Within GGA-PBEsol, ZrTi₂GeO₈ [Cm] (at 5 GPa) is found to have an electron band mass of 1.05 m_e.

Y₃Ga₂SiGe [Cm] was studied in GGA-PBEsol, where its formation enthalpy equals -0.79 eV/atom.

Ti₅MoFe₆ [Immm] was studied in MVS (remark: doubtful), where its density of states within about 0.4 eV of the Fermi energy equals 0.771 states/eV per atom, its electron spin polarization in an energy window around EF equals 10.89 % and its largest local magnetic moment (spin contribution) equals 1.932 μ_B.

WZ aluminum arsenide was studied in AM05, where its electron band mass equals 0.30 m_e. In the lab, AlAs (F-43m) shows an electron mass of 0.71 m_e (low temperature).

Within LDA, FePd₄Au [Pmmm] (spins up-down-up-down) is found to have a calculated energy band gap of 0.00 eV.

Within PET-OMAD-S (machine-learned potential), germanium carbide [R3m] is found to have a formation enthalpy of 0.36 eV/atom.

Within GGA-PBEsol, Mn₄VFeGe₂N₂ [I422] (remark: doubtful) is found to have a formation enthalpy of -0.38 eV/atom.

Within HSE06, Be₃Zn₃S₄Te₂ [P3m1] (+1.5% biaxial strain in the (0001) plane) is found to have a volume of 20.2 A^3/atom.

Within r²SCAN, InAl₁₁O₁₇ [P6₃/mmc] (-1% biaxial strain in the (10-10) plane) is found to have a calculated direct band gap of 4.104 eV.

Within GGA-PBEsol, LiAg₂ [Fd-3m] is found to have a formation enthalpy of -0.07 eV/atom.

Within GGA-PBEsol, Cd₄SSe₃ [Pmm2] is found to have a reciprocal of the direction-averaged inverse hole effective mass of 0.182 m_e.

Within HSE06, V₃MoC₄ [I4/mmm] is found to have a density of states within about 0.4 eV of the Fermi energy of 0.431 states/eV per atom.

Within LDA, CS₁₄ [R-3m] (at 1 GPa) is found to have a volume of 20.5 A^3/atom. Experimentally, CS14 (R-3m) at ambient pressure has a volume of 25.30 Å³/atom (diffraction).

Within HSE12s, La₄SbTe₃ [Cmmm] (on the lattice of La4AsTe3) is found to have a density of states within about 0.2 eV of the Fermi energy of 0.437 states/eV per atom.

Within r²SCAN+D3(BJ), WMoSSe2Te [P3m1] (+2% biaxial strain in the (0001) plane) is found to have a volume of 21.6 A^3/atom.

Within GGA-PBEsol, BaSbO₃ [C2/m] is found to have a lattice parameter a of 10.33 Å, a b-axis length of 5.959 Å, a unit cell dimension c of 6.001 Å, a ρ_calc of 6.771 g cm⁻³, a mean nearest-neighbour distance of 2.184 Å and an angle between the a and c axes of the conventional cell of 125.4 °.